Calculated properties

We ran vdW-DF-cx on AgGaO$_4$Zn$_2$ in I-42m and found that its volume per atom is 12.7 A^3/atom. When As$_2$KMg$_2$Na in P4mm is calculated with PBEsol, the volume per atom is 24.7 A^3/atom. We ran PBEsol on Au$_4$K$_4$SSe$_2$Te in Imm2 and found that its average high-frequency dielectric constant is 5.281 and its long-wavelength refractive index n$_∞$ averaged over polarisation directions is 2.298. When Ag$_2$CaZn$_2$ in I4/mmm is calculated with LDA, the computed E$_{gap}$ is 0.00 eV. When CuInSiO4 in Imma is calculated with mBEEF, the volume per atom is 11.2 A^3/atom. We ran r2SCAN on Cu$_2$O$_3$Pb in Cmmm (lattice fixed to that of BaCu$_2$O$_3$) (remark: doubtful: a control may not isolate what it is meant to, or may not be quite as described) and found that its lowest optical phonon frequency at Γ (imaginary shown as negative) is -188.4 cm-1. When HfZrO4 in Pc (-0.5% biaxial strain in the (001) plane) is calculated with r2SCAN, the lowest optical phonon frequency at Γ (imaginary shown as negative) is 127.9 cm-1, the average high-frequency dielectric constant is 4.873 and the long-wavelength refractive index n$_∞$ averaged over polarisation directions is 2.208. When Rh4AgLi in Pmmm (+1.2% shear strain between [010] and [001]) is calculated with PBEsol (remark: without LO-TO splitting), the highest phonon wavenumber at q = 0 (without LO–TO splitting) is 529 cm-1. When Cu$_2$S$_5$Sr$_2$Th in C2/m is calculated with HSE06, the cell parameter a is 13.10 angstrom, the lattice constant b is 4.045 angstrom, the cell parameter along the c axis is 9.397 angstrom, the crystallographic density D$_x$ is 5.096 g/cm³, the average nearest-neighbor distance is 2.515 angstrom and the ∠(a, c) of the conventional cell is 114.6 degrees. When S$_7$SeTi$_2$W$_2$ in P3m1 (+3% (0001) biaxial strain) is calculated with HSEsol, the computed E$_{gap}$ is 0.00 eV. We ran BEEF-vdW on SnTi$_3$ in Pm-3m (-1.6% (001) biaxial strain) (remark: without LO-TO splitting) and found that its highest phonon wavenumber at q = 0 (without LO–TO splitting) is 254 cm-1. When L10 PdZn in P4/mmm is calculated with HSE06 (remark: doubtful: it includes the strain energy of another functional's geometry), the heat of formation is -0.71 eV atom⁻¹. We ran r²SCAN+D3(BJ) on Cu$_2$S$_4$V in P-42m (under biaxial strain of +2.4% in the (001) plane, other dimensions fixed) and found that its average nearest-neighbor distance is 2.204 angstrom, its shortest V–neighbor distance in the first coordination shell is 2.173 angstrom and its longest V bond length in the first coordination shell is 2.173 angstrom. When CsRbPdCuCl6 in I-4m2 is calculated with HSE06 (remark: doubtful: the cell and its end members may not have kept one structure), the mixing enthalpy with respect to I4/mmm Cs$_2$PdCuCl$_6$ and I4/mmm Rb$_2$PdCuCl$_6$ is -8.777 meV atom⁻¹. We ran PBEsol on Al$_2$CaTe$_4$ in P4/nbm (remark: doubtful) and found that its low-frequency dielectric constant is 13.9. In the lab, Pd3V (I4/mmm) shows a shear modulus of 75.5 GPa (ultrasonic sound velocities at 10 MHz). We ran MEAM (force field) on L12 Pd$_3$V (remark: not the ground state) and found that its Voigt–Reuss–Hill shear modulus is 64.38 GPa, its Young's modulus (Voigt–Reuss–Hill average) is 176.1 GPa, its c$_{11}$ is 271.2 GPa, its c$_{12}$ is 196.4 GPa, its c$_{44}$ is 92.62 GPa and its polycrystalline Poisson's ratio ν (Hill average) is 0.367.